Simulation summary

With DFT (PBE), we obtain for Cu$_4$PdNiSn$_2$ (No. 25) (-2% isotropic strain within the (001) plane) a density of states within about 0.2 eV of the Fermi level of 0.379 states/eV per atom.
Calculations on NbW$_2$Mo (No. 47) (under +1.12% shear between [100] and [001]) with DFT (r2SCAN) yield a density of states within about 0.2 eV of the Fermi level of 0.391 states/eV per atom, a mean Fermi velocity of 7.898 10⁵ m/s, an energy relative to the unstrained cell of 0.599 meV/atom and a shear stress of 1.064 GPa.
With r2SCAN+D3(BJ), we obtain for CaCu5-type SrCu$_5$ (+4.5% isotropic strain within the (0001) plane) a density of states within about 0.2 eV of the Fermi level of 0.401 states/eV per atom.
Calculations on Pb2ZrNbO6 (R3m) with DFT (PBEsol) yield a density of states within about 0.2 eV of the Fermi level of 0.374 states/eV per atom.
Calculations on ScTaSb2Cl2 (P2/m) (at 4 GPa) with PBE+D3(BJ) yield a density of states within about 0.2 eV of the Fermi level of 0.492 states/eV per atom.
With DFT (PBE), we obtain for B2 AuMg a density of states within about 0.2 eV of the Fermi level of 0.280 states/eV per atom.
With PW91, we obtain for WAsF (P-6m2) a density of states within about 0.2 eV of the Fermi level of 0.907 states/eV per atom.
With DFT (PBEsol), we obtain for FeB (iron monoboride) (No. 62) a density of states within about 0.2 eV of the Fermi level of 0.792 states/eV per atom, a spin polarisation near the Fermi level of -77.55 % and a largest spin moment on one atom of 1.161 μB. In the lab, it shows an ordered moment of 1.1 μB (for Fe, 4 K, magnetisation).
Calculations on HfNbC$_2$ (No. 123) (+1.6% isotropic strain within the (100) plane) with DFT (PBEsol) yield a density of states within about 0.2 eV of the Fermi level of 0.307 states/eV per atom, a mean Fermi velocity of 6.940 10⁵ m/s, an energy relative to the unstrained cell of 11.11 meV/atom and a mean in-plane stress, positive in tension of 9.388 GPa.
Calculations on TiVSi$_4$ (No. 22) (-1.2% isotropic strain within the (100) plane) with revPBE yield a density of states within about 0.2 eV of the Fermi level of 0.315 states/eV per atom.
Calculations on hexagonal close-packed titanium with WC yield a density of states within about 0.2 eV of the Fermi level of 1.172 states/eV per atom and a mean Fermi velocity of 2.627 10⁵ m/s.
Calculations on antiperovskite Co3SnC (Pm-3m) (no spin) with SCAN yield a density of states within about 0.2 eV of the Fermi level of 1.131 states/eV per atom and an energy relative to the ferromagnetic start of 130.3 meV per Co atom.